1. SnTcBr6 [C2/m, No. 12]: hybrid DFT (HSE06) theoretical E_g 1.32 eV
2. PHSeS [P1, No. 1]: hybrid DFT (HSE06) theoretical E_g 0.13 eV
3. Ni2Pt [Pnma]: hybrid DFT (HSE06) theoretical E_g 0.00 eV
4. Mg2C3 [C2/m, No. 12]: hybrid DFT (HSE06) theoretical E_g 2.30 eV
5. K3NaTe2 [Ibam]: r2SCAN+rVV10 theoretical E_g 2.49 eV
6. Ba3MnSb2O9 [P-3m1, No. 164]: r2SCAN+U theoretical E_g 0.05 eV
7. Ac5As2O10Cl [C2/m, No. 12]: DFT (r2SCAN) theoretical E_g 3.84 eV
8. Cu3ZnCr8Se16 [R3m, No. 160]: DFT (r2SCAN) theoretical E_g 0.00 eV
9. CeCl3·7H2O [P-1, No. 2]: r2SCAN+rVV10 theoretical E_g 1.04 eV
10. cotunnite-type SrH2: GW (G₀W₀@r2SCAN) theoretical E_g 5.36 eV
11. Tl2Ru2O7 [Fd-3m]: hybrid DFT (HSE06) theoretical E_g 1.10 eV
12. Ra4ZrRu3O12 [R-3m, No. 166]: hybrid DFT (HSE06) theoretical E_g 1.38 eV
13. Mg2PH [R-3m]: DFT (r2SCAN) theoretical E_g 2.30 eV
14. La6NSe3S2 [C2/m, No. 12]: r2SCAN+rVV10 theoretical E_g 0.00 eV
15. C8H16N2O6S [C2/c, No. 15]: r2SCAN+rVV10 theoretical E_g 3.47 eV
16. C11H22INO2 [P2_1, No. 4]: r2SCAN+rVV10 theoretical E_g 4.94 eV
17. Ni3(PO4)2 [P-1, No. 2]: hybrid DFT (HSE06) theoretical E_g 4.07 eV; vs measured: Ni3(PO4)2 (P21/c): band gap 4.74 eV (powder, diffuse reflectance)
18. K2NaAgSe2 [Ibam, No. 72]: r2SCAN+rVV10 theoretical E_g 1.68 eV
19. Li3InF6 [P2_1/c, No. 14]: DFT (r2SCAN) theoretical E_g 6.24 eV
20. BaCu4TiO(PO4)4 [P42_12, No. 90]: hybrid DFT (HSE06) theoretical E_g 4.22 eV
21. Cu2SeS3 [Pm]: hybrid DFT (HSE06) theoretical E_g 0.00 eV
22. Tl5US5 [C2/m, No. 12]: hybrid DFT (HSE06) theoretical E_g 1.99 eV
23. Ru3AuAl4 [Pmmm, No. 47]: DFT (r2SCAN) theoretical E_g 0.00 eV
24. Rb2Te2 [Pbam]: hybrid DFT (HSE06) theoretical E_g 1.64 eV
25. YMnW2O8 [P-1, No. 2]: hybrid DFT (HSE06) theoretical E_g 0.91 eV
26. Na3CrV2Te6 [C2/m, No. 12]: hybrid DFT (HSE06) theoretical E_g 0.00 eV
27. Fe3Zn22 [C2/m]: DFT (r2SCAN) theoretical E_g 0.00 eV
28. MgIr3B4 [Cmcm, No. 63]: DFT (r2SCAN) theoretical E_g 0.00 eV
29. fluorite NpO2: hybrid DFT (HSE06) theoretical E_g 2.71 eV; vs measured: NpO2 (Fm-3m): band gap 2.85 eV (film, 295 K, optical absorption)
30. Mg8Pt2Ge [Immm, No. 71]: DFT (r2SCAN) theoretical E_g 0.00 eV
31. Be2SeS [I-42d, No. 122]: hybrid DFT (HSE06) theoretical E_g 3.69 eV
32. YAuS2 [P6_3/mmc, No. 194]: hybrid DFT (HSE06) theoretical E_g 2.59 eV